First-principles data

We ran DFT-PBEsol on Al$_4$PAs$_2$Sb (space group Pm, #6) and found that its ρ is 3.594 g/cm³ and its mean nearest-neighbor separation is 2.447 Å. When Ga$_2$AlInAs$_4$ (space group Cm, #8) is calculated with DFT-PBE, the ρ is 4.804 g/cm³, the mean nearest-neighbor separation is 2.507 Å, the cell length a is 15.36 Å, the cell length b is 4.126 Å, the unit-cell parameter c is 7.157 Å and the angle β between the conventional lattice vectors a and c is 117.7 deg. When rock-salt mercury telluride is calculated with DFT-PBEsol, the ρ is 10.04 g/cm³, the mean nearest-neighbor separation is 3.005 Å, the cell length a is 6.010 Å and the minimum pair distance r$_{min}$ around Hg sites is 3.005 Å. As measured, HgTe (F-43m) has a density of 8.2 g/cm³ (300 K). When SnTaSr$_2$O$_6$ (space group P4/mmm, #123) is calculated with DFT-PBE, the ρ is 6.636 g/cm³, the mean nearest-neighbor separation is 2.201 Å, the cell length a is 4.134 Å, the unit-cell parameter c is 8.358 Å and the average Sr-site bond length (12 nearest neighbors) is 2.936 Å. We ran DFT-PBEsol on Cs2AgBiSb2 (space group P-4m2) and found that its ρ is 6.022 g/cm³, its mean nearest-neighbor separation is 3.287 Å, its cell length a is 5.206 Å, its unit-cell parameter c is 8.404 Å and its average Cs-site bond length (9 nearest neighbors) is 3.892 Å. When GaBNSb (space group Pmm2, #25) is calculated with rev-vdW-DF2, the ρ is 5.290 g/cm³, the mean nearest-neighbor separation is 1.797 Å, the cell length a is 2.812 Å, the cell length b is 5.795 Å, the unit-cell parameter c is 8.331 Å and the mean first-shell distance at the Ga site is 1.981 Å. When KCuMoN2 (space group P-4m2) is calculated with DFT-PBEsol, the ρ is 4.659 g/cm³, the mean nearest-neighbor separation is 2.187 Å, the cell length a is 3.616 Å, the unit-cell parameter c is 6.177 Å and the average Mo-site bond length (4 nearest neighbors) is 2.028 Å. We ran DFT-PBEsol on SnTiSr$_2$O$_6$ (space group Pmm2, #25) and found that its ρ is 5.750 g/cm³, its mean nearest-neighbor separation is 2.090 Å, its cell length a is 3.982 Å, its cell length b is 7.919 Å, its unit-cell parameter c is 4.010 Å and its average Sr-site bond length (12 nearest neighbors) is 2.819 Å. We ran DFT-PBEsol on CaF2-type platinum dialuminide ((001) in-plane biaxial strain of +1%) and found that its ρ is 8.008 g/cm³, its mean nearest-neighbor separation is 2.560 Å, its min. Pt–1NN distance is 2.560 Å, its maximum distance from Pt to its first-shell neighbors is 2.560 Å and its lattice strain perpendicular to the (001) planes is -1.201 %. Measurements on unstrained PtAl2 (Fm-3m) find a density of 7.963 g/cm³ (X-ray). We ran DFT-PBEsol on WTaCN (space group R3m, #160) and found that its ρ is 15.20 g/cm³, its mean nearest-neighbor separation is 2.136 Å, its cell length a is 3.118 Å, its unit-cell parameter c is 15.21 Å and its average W-site bond length (6 nearest neighbors) is 2.220 Å. When alpha-manganese sulfate is calculated with DFT-PBEsol, the ρ is 3.491 g/cm³, the mean nearest-neighbor separation is 1.582 Å, the cell length a is 5.272 Å, the cell length b is 8.055 Å, the unit-cell parameter c is 6.764 Å and the average Mn-site bond length (6 nearest neighbors) is 2.175 Å. Measurements on it find a density of 3.46 g/cm³ (α, X-ray density, from lattice constants) and a = 5.267, b = 8.046, c = 6.848 Å (diffraction, on the paper's own axes). We ran DFT-PBE on 3R-cuprous chromite (remark: not the ground state) and found that its ρ is 5.446 g/cm³, its mean nearest-neighbor separation is 1.897 Å, its cell length a is 3.014 Å, its unit-cell parameter c is 17.15 Å and its average Cu-site bond length (2 nearest neighbors) is 1.860 Å. In the lab, CuCrO2 (R-3m) shows a = 2.948, c = 17.033 Å (mcconnellite).